Computed values

With GFN1-xTB (tight binding), we obtain for Pd₇Tl intermetallic (I4/mmm) (remark: without LO-TO splitting) a top zone-centre optical mode of 172 cm^-1.
With TM, we obtain for the aluminum antimonide AlSb (P6₃/mmc) a cell volume per atom of 22.6 Å^3/atom. In experiments on AlSb (F-43m), the volume is 28.86 Å³/atom (diffraction).